Computed values

Compound & Space group & Case & Theory & Remark & Result & experiment \\
\hline
monoclinic BaBiO$_3$ & C2/m, No. 12 & (001) in-plane biaxial strain of +1% & GGA-PBEsol & - & wavenumber of the lowest-lying optical phonon at the Brillouin zone centre (negative if imaginary) 38.51 cm^-1 & - \\
hexagonal Mn$_3$Ge & - & - & r²SCAN & without LO-TO splitting & highest Γ-point phonon frequency 275 cm^-1 & - \\
cubic NbIr$_7$ & Fm$\bar{3}$m, No. 225 & fixed ZrIr$_7$ cell & r²SCAN & - & EPC constant λ 0.577; electronic mean free path at T = 300 K 5.820 nm & - \\
tetragonal SnSi$_2$ & I4$_1$/amd, No. 141 & - & PET-MAD-S 1.6 (machine-learned potential) & - & formation energy from the elements 0.14 eV atom⁻¹ & - \\
cubic ZrNi$_4$Cu & F$\bar{4}$3m, No. 216 & - & MACE-MPA-0 (machine-learned potential) & without LO-TO splitting & highest Γ-point phonon frequency 341 cm^-1 & - \\
KRbLaYS4 & P2/m & - & HISS & - & mean atomic volume 28.3 Å³/atom & - \\
monoclinic Sr$_3$Ca$_5$As$_4$ & C2, No. 5 & [010]–[001] shear strain: +2.25% & GGA-PBEsol & - & wavenumber of the lowest-lying optical phonon at the Brillouin zone centre (negative if imaginary) 30.26 cm^-1 & - \\
triclinic Mg$_4$Zn$_2$Te$_3$S$_3$ & P1, No. 1 & - & r²SCAN & without LO-TO splitting & highest Γ-point phonon frequency 343 cm^-1 & - \\
tetragonal BaNbNO$_2$ & P4mm, No. 99 & - & PET-OMAD-S (machine-learned potential) & - & compression modulus 117 GPa & - \\
hexagonal V$_4$AuSnC$_2$ & P$\bar{6}$m2, No. 187 & - & rVV10 & - & mean density of states in a window of roughly ±0.2 eV centred on E$_F$ 0.736 states/eV per atom & - \\
hexagonal CaNi$_3$Al$_2$ & P6/mmm, No. 191 & at a pressure of 4 GPa & vdW-DF3-opt1 & doubtful & mean density of states in a window of roughly ±0.2 eV centred on E$_F$ 0.382 states/eV per atom & - \\
Cd4Zn3S6Se & R3m & - & r²SCAN & without LO-TO splitting & highest Γ-point phonon frequency 334 cm^-1 & - \\
chalcopyrite CuGaSe$_2$ & I$\bar{4}$2d, No. 122 & (110) in-plane biaxial strain of +1.5% & HSE06 & - & mean atomic volume 22.6 Å³/atom & unstrained CuGaSe2 (I-42d): volume 21.76 Å³/atom (293 K, diffraction) \\
rhombohedral AlTe & R3m, No. 160 & at a pressure of 2 GPa & LDA & - & mean atomic volume 28.3 Å³/atom & - \\
Ca2AuP & R3m & on the lattice of Ba2AuP & r²SCAN & doubtful: two programs disagree under PBEsol & mean distance d$_{avg}$ of the 6 nearest atoms from the Ca site 3.250 Å & - \\
monoclinic HfRuIBr$_5$ & Cm, No. 8 & - & r2SCAN+D3(BJ) & doubtful & hole effective mass m$_h$* harmonically averaged over directions 5.671 m0 & - \\
BaCaW2O8 & I-4 & - & r²SCAN & - & mean atomic volume 15.0 Å³/atom & - \\
rhombohedral Cd$_5$SeTe$_4$ & R3m, No. 160 & - & HSE06 & - & theoretical smallest direct gap 1.237 eV & Cd5SeTe4 (alloy, F-43m): band gap 1.43 eV (photoluminescence) \\
ScAlO2Cl2 & Pmm2 & - & r2SCAN+D3(BJ) & - & mean atomic volume 16.5 Å³/atom & - \\
Cu3Al3SeS5 & P31m & - & SevenNet-0 (machine-learned potential) & - & mean atomic volume 19.5 Å³/atom & - \\
B3PAsSb & P3m1 & - & LAK & - & theoretical band-gap energy 0.97 eV & - \\
SrZn2Cl2F4 & Cm & - & GGA-PBEsol & - & formation energy from the elements -2.39 eV atom⁻¹ & - \\
trigonal GeSi$_2$ & P3m1, No. 156 & +1.2% axial strain in the [0001] direction & MS1 & - & mean atomic volume 21.1 Å³/atom & - \\
stibnite Sb2S3 & Pnma & +1.5% biaxial strain in the (001) plane & HSE06+D3(BJ) & - & theoretical smallest direct gap 1.925 eV & unstrained Sb2S3 (Pnma): smallest direct gap 1.72 eV (single crystal, optical absorption) \\